{"formula": "ZrCo3Si2", "sg": "No. 191", "xc": "PBEsol", "density of states within about 0.4 eV of the Fermi energy [states/eV per atom]": 0.685}
{"formula": "MgZrTiO5", "sg": "No. 8", "xc": "HSE06", "theoretical width of the largest electronic gap close to EF [eV]": 4.714, "theoretical E_gap (HOMO-LUMO) [eV]": 4.714}
{"formula": "RbBC4N4", "sg": "I41/a", "case": "Ge substituting for B, 1 in 4", "xc": "PBEsol", "M_tot per cell [μ_B]": 1}
{"formula": "ZrNbNiP", "sg": "No. 11", "case": "neutral zirconium vacancy, 32-atom supercell", "xc": "HSE06", "density of states within about 0.4 eV of the Fermi energy [states/eV per atom]": 0.541}
{"formula": "Mg2Zn5STe6", "sg": "No. 160", "case": "neutral tellurium vacancy (site 1 of 6), 42-atom supercell", "xc": "r2SCAN", "average displacement of first-nearest-neighbor atoms away from the defect site [angstrom]": -0.538, "maximum host-atom displacement [angstrom]": 0.833}
{"formula": "BaCaPt", "sg": "No. 129", "case": "(100)-oriented surface, 4.7 Å thick", "xc": "PBEsol", "surface energy σ [J m-2]": 0.33}
{"formula": "Ca5As4P4", "sg": "No. 12", "case": "(010)-oriented surface, 12.1 Å thick", "xc": "HSE06", "theoretical band gap [eV]": 1.95}
{"formula": "Zr2IrP", "sg": "P21/m", "case": "(010) surface, 7.6 Å film", "xc": "r2SCAN+rVV10", "density of states within about 0.2 eV of the Fermi energy [states/eV per atom]": 0.664}
{"formula": "lead(IV) sulfide", "sg": "No. 58", "case": "(010)-oriented surface, 10.5 Å thick", "xc": "HSE06", "surface energy σ [J m-2]": 0.17}
{"formula": "WMoIr3Co3", "sg": "No. 187", "case": "iron substituting for cobalt, sublattice concentration 1/9", "xc": "PBEsol+DMFT", "largest screened d-shell local moment in the paramagnetic phase [μ_B]": 0.816, "instantaneous d-shell moment (maximum over sites) [μ_B]": 1.994}
{"formula": "ZnIn5Te8", "sg": "No. 5", "case": "neutral indium vacancy (site 1 of 4), 28-atom host supercell, chemical potentials taken from the elemental phases", "xc": "LDA", "remark": "doubtful: it includes the strain energy of another functional's geometry", "ΔEf [eV]": 1.06}
{"formula": "Ag2Cu2In", "sg": "No. 166", "xc": "r2SCAN", "heat of formation [eV atom⁻¹]": 0.17}
{"formula": "C15 NbCr2", "sg": "Fd-3m", "case": "Cu substituting for Nb, 1 in 8", "xc": "SG4", "energy of substitution [eV]": 1.23}
{"formula": "MnFe6Ge6", "sg": "No. 191", "xc": "PBEsol", "cell parameter a [angstrom]": 4.932, "unit-cell parameter c [angstrom]": 7.881}
{"formula": "InGa3Al2N6", "sg": "No. 157", "case": "(10-10)-oriented surface, 9.6 Å thick", "xc": "HSE06", "electron affinity χ [eV]": 3.55}
{"formula": "Ag2Cu", "sg": "P4/nmm", "case": "(101) surface, 8.2 Å film", "xc": "rMS-RPBEl", "remark": "doubtful: it includes the strain energy of another functional's geometry", "surface energy σ [J m-2]": 1.01}
{"formula": "KYGeS4", "sg": "No. 4", "case": "neutral potassium vacancy, 28-atom supercell", "xc": "r2SCAN", "theoretical width of the largest electronic gap close to EF [eV]": 2.858, "theoretical E_gap (HOMO-LUMO) [eV]": 0.000, "experimental value": "undoped KYGeS4 (P21): band gap = 3.15 eV"}
{"formula": "silver tetracyanoborate", "sg": "No. 215", "case": "chlorine substituting for carbon, dopant: Cl, 6.25%", "xc": "r2SCAN+D4", "M_tot per cell [μ_B]": 1, "largest atomic spin magnetic moment [μ_B]": 1.037}
{"formula": "tricalcium aluminate", "sg": "No. 139", "case": "sulfur substituting for oxygen (next to 1 Al), sublattice concentration 1/30", "xc": "r2SCAN+D3(BJ)-ATM", "energy of substitution [eV]": 3.27}
{"formula": "Fe5CoPt4", "sg": "Pmmm", "case": "(110) surface, 8.6 Å film", "xc": "optB88-vdW", "theoretical band gap [eV]": 0.00}
{"formula": "nickel tungstate", "sg": "No. 13", "case": "(010)-oriented surface, 5.6 Å thick", "xc": "r2SCAN", "remark": "not the ground state", "largest atomic spin magnetic moment [μ_B]": 1.675}
{"formula": "CuGa2AsSe2", "sg": "No. 36", "case": "(110)-oriented surface, 11.9 Å thick", "xc": "r2SCAN+D3(BJ)-ATM", "surface energy σ [J m-2]": 0.48}
{"formula": "Co4PdNi", "sg": "No. 38", "xc": "PET-OMat-S (machine-learned potential)", "remark": "without LO-TO splitting", "highest phonon wavenumber at q = 0 (without LO–TO splitting) [cm^-1]": 273}
{"formula": "zinc oxide", "sg": "No. 108", "case": "(110)-oriented surface, 9.0 Å thick", "xc": "LDA", "remark": "doubtful: it includes the strain energy of another functional's geometry", "surface energy σ [J m-2]": 1.11}
{"formula": "Sr3ZnIn", "sg": "No. 63", "case": "(001)-oriented surface, 5.6 Å thick", "xc": "r2SCAN", "density of states within about 0.2 eV of the Fermi energy [states/eV per atom]": 0.675}
{"formula": "rock-salt indium phosphide", "sg": "No. 225", "case": "tantalum substituting for indium, sublattice concentration 1/16", "xc": "PET-OMat-S (machine-learned potential)", "remark": "doubtful", "energy of substitution [eV]": -0.91}
{"formula": "gamma-TeO2", "sg": "P212121", "case": "Be substituting for Te, 1 in 8", "xc": "CAM-B3LYP", "theoretical width of the largest electronic gap close to EF [eV]": 7.298, "theoretical E_gap (HOMO-LUMO) [eV]": 7.298, "experimental value": "undoped TeO2 (α, P41212): optical gap = 3.75 eV"}
{"formula": "Sr3Fe2SnO9", "sg": "No. 147", "case": "neutral antisite tin on the iron sublattice, 45-atom host supercell, chemical potentials taken from the elemental phases", "xc": "r2SCAN+rVV10", "ΔEf [eV]": -0.64}
{"formula": "Ti2RhS4", "sg": "No. 12", "xc": "r2SCAN", "cell parameter a [angstrom]": 12.79, "b-axis lattice constant [angstrom]": 3.428, "unit-cell parameter c [angstrom]": 5.896, "D_calc [g/cm^3]": 4.690, "average nearest-neighbor distance [angstrom]": 2.415, "β (conventional cell) [°]": 116.5}
{"formula": "YbNi2Ge2", "sg": "No. 139", "case": "neutral boron interstitial defect, 25-atom host supercell, chemical potentials taken from the elemental phases", "xc": "HSE06", "remark": "doubtful: it includes the strain energy of another functional's geometry", "ΔEf [eV]": 1.36}
{"formula": "stannite copper cadmium tin selenide", "sg": "No. 121", "case": "scandium substituting for tin, sublattice concentration 1/4", "xc": "r2SCAN", "cell parameter a [angstrom]": 5.826, "unit-cell parameter c [angstrom]": 11.54, "average distance from the dopant site to its 4 nearest neighbors [angstrom]": 2.571, "ΔV_atom/V_atom [%]": -0.309}
{"formula": "TiAgIn", "sg": "No. 194", "case": "(11-20)-oriented surface, 4.6 Å thick", "xc": "HSE06", "workfunction [eV]": 4.33}